Computed values

1. Ac4N2S3 (C2/m): HSE06 calculated direct band gap 2.345 eV, hole effective mass (harmonic mean over directions) 1.062 mₑ
2. NaZnAsO4 (I-4), uniaxially strained by +1% along [100]: HSEsol calculated direct band gap 5.098 eV
3. CuPt-ordered InAlP2 (R3m), -3% biaxial strain in the (0001) plane: DSH calculated direct band gap 2.391 eV; vs experimental value: Al0.5In0.5P (alloy, F-43m): smallest direct gap 2.69 eV (film, 5 K)
4. Rb4KH5 (R-3m), (0001) biaxial strain, ε_∥ = -3%, ε_⊥ = 0: PBEsol calculated direct band gap 2.718 eV
5. CaO4Br2 (Ccce), in the unit cell of SrO4Br2: HSE06+D3 calculated direct band gap 3.666 eV
6. TeSeO6 (R-3), uniaxially strained by +2.4% along [0001]: evGW0@r2SCAN calculated direct band gap 2.785 eV
7. YAsO2S (P3m1): HSE06 calculated direct band gap 3.409 eV
8. PbTiO3 (R3m): HSE12s calculated direct band gap 3.635 eV
9. BaZnBO3F (P-6), (11-20) biaxial strain, ε_∥ = +3%, ε_⊥ = 0: RS-DDH calculated direct band gap 7.404 eV
10. Fr6Te2SeS (P3): DD-PBE0 calculated direct band gap 3.079 eV
11. Ga3PAsSb (Cm): HSE06 calculated direct band gap 1.190 eV
12. TeSe2 (Fdd2): PBEsol calculated direct band gap 0.765 eV
13. Cu2AlInSe4 (I-4): HSE12s calculated direct band gap 1.689 eV
14. Sr3Ca3SnS8 (R-3m), uniaxially strained by +3% along [11-20]: HSE06 calculated direct band gap 2.029 eV
15. BaAgP (P-6m2), -4.5% axial strain along [0001] at fixed cross-section: HSE06 calculated direct band gap 1.530 eV, total energy per atom referenced to zero strain 16.16 meV per atom, applied uniaxial stress (σ > 0 for tension) -4.415 GPa
16. Rb2AuH5 (I4mm), (001)-plane biaxial strain: +3.6%: LMBJ calculated direct band gap 2.835 eV